- Li<sub>2</sub>GeSeS<sub>2</sub> (Cmc2<sub>1</sub>, #36): r2SCAN+rVV10 calculated bandgap energy 2.56 eV
- Ti<sub>3</sub>Ca<sub>2</sub>O<sub>8</sub> (C2/m, #12): HSE06 calculated bandgap energy 4.42 eV
- CsMgBr3 (P63/mmc): HSE06 calculated bandgap energy 5.46 eV
- Pt2OsS6 (C2/m): HSE06 calculated bandgap energy 0.00 eV
- lithium aluminum tetrafluoride (C2/m, #12): HSE06 calculated bandgap energy 9.27 eV
- Ga<sub>2</sub>C<sub>3</sub>N<sub>6</sub> (R-3c, #167): r²SCAN calculated bandgap energy 2.27 eV
- La4Lu (Immm): r²SCAN calculated bandgap energy 0.00 eV
- AuLi<sub>2</sub>I<sub>3</sub> (P-42<sub>1</sub>m, #113): HSE06 calculated bandgap energy 3.33 eV
- Cs<sub>2</sub>GeCl<sub>4</sub> (Cmcm, #63): DD-r2SCANH with spin-orbit coupling calculated bandgap energy 3.85 eV
- SnHgSr<sub>2</sub> (Fm-3m, #225): r2SCAN+rVV10 calculated bandgap energy 0.35 eV
- LuSbO<sub>4</sub> (P2/c, #13): r²SCAN calculated bandgap energy 3.20 eV
- Li6BeO4 (Fd-3m): r²SCAN calculated bandgap energy 5.86 eV
- AlGaN<sub>2</sub> (Pna2<sub>1</sub>, #33): r²SCAN calculated bandgap energy 3.59 eV
- silver tetrachloroaluminate (I-4, #82): r2SCAN+rVV10 calculated bandgap energy 4.10 eV
- cubic double perovskite barium yttrium tantalate: HSE06 calculated bandgap energy 5.00 eV [observed: band gap = 4.6 eV (powder, diffuse reflectance)]
- Li<sub>6</sub>GeSi<sub>2</sub>O<sub>9</sub> (Cmc2<sub>1</sub>, #36): DD-r2SCANH with spin-orbit coupling calculated bandgap energy 8.61 eV
- cubic perovskite cesium europium trichloride: r2SCAN+rVV10 calculated bandgap energy 1.01 eV [observed: CsEuCl3 (P4/mbm): optical gap = 2.91 eV (powder, diffuse reflectance)]
- anti-Ruddlesden–Popper Bi<sub>2</sub>Ca<sub>4</sub>O: HSE06 calculated bandgap energy 1.42 eV
- PbTlBr<sub>3</sub> (Cmcm, #63): r2SCAN+rVV10 calculated bandgap energy 2.72 eV
- AgLuSe2 (P3m1): HSE06 calculated bandgap energy 2.52 eV
- distrontium germanide (Fm-3m, #225): HSE06 calculated bandgap energy 0.74 eV
- VCu<sub>2</sub>NaS<sub>4</sub> (P-42m, #111): HSE06 calculated bandgap energy 1.96 eV
- TlHS (P21/m): HSE06 calculated bandgap energy 1.90 eV
- KSbS<sub>2</sub> (C2/c, #15): vdW-DF-cx calculated bandgap energy 1.43 eV [observed: band gap = 1.67 eV (polycrystal, 300 K, database entry flagged as not calculated)]